Calculations on BaSi6ON8 [Imm2] with DFT-r2SCAN yield a computed minimum direct band gap of 4.90 eV.
Calculations on Cr3Re2C3 [P-6m2] with DFT-r2SCAN yield a largest local moment of 0.94 Bohr magnetons, a saturation magnetisation μ_0M_s of 0.00 T, a Fermi-level spin polarization magnitude of 0.0 % and a magnetic energy difference ΔE = E_other − E_FM (lowest-energy other order) of -21 meV per magnetic atom.
With DFT-r2SCAN, we obtain for K2BaOsO6 [R-3] a mean atomic volume of 16.8 Å³ per atom.
With r2SCAN+D4, we obtain for P2Br4 [P-1] a mean atomic volume of 31.6 Å³ per atom.
With DFT-HSE06, we obtain for Y2GeI2 [P-3m1] a computed minimum direct band gap of 0.99 eV.
When BaFeO3 (Pm-3m) is measured, the saturation moment per atom is 0.7 μB (cubic perovskite, powder, in a saturating field, magnetisation). With DFT-r2SCAN, we obtain for cubic BaFeO3 [Pm-3m] a largest local moment of 3.30 Bohr magnetons, a saturation magnetisation μ_0M_s of 0.76 T and a Fermi-level spin polarization magnitude of 98 %.
Experimentally, VO (Fm-3m) has a volume of 8.57 Å³/atom (diffraction). Calculations on vanadium monoxide [P2/c] with r2SCAN+U yield a mean atomic volume of 10.0 Å³ per atom.
With r2SCAN+U, we obtain for Li3Fe2SnO6 [P-1] a mean atomic volume of 9.7 Å³ per atom.
With DFT-r2SCAN, we obtain for GdAuAl [Pnma] a calculated density of 9.97 g cm⁻³, an E_hull (compound itself excluded from the hull) of -36 meV atom⁻¹, a cohesive energy of 4.50 eV atom⁻¹ and a density of states at the Fermi level of 0.48 per eV per atom.
Calculations on Li4Fe2Zr2O9 [P-1] with r2SCAN+U yield a mean atomic volume of 10.6 Å³ per atom.
With DFT-r2SCAN, we obtain for Ca2YCuS4 [C2/m] a heat of formation of -2.00 eV atom⁻¹.
With r2SCAN+U, we obtain for NiFeF6 [P21/c] a heat of formation of -2.22 eV atom⁻¹.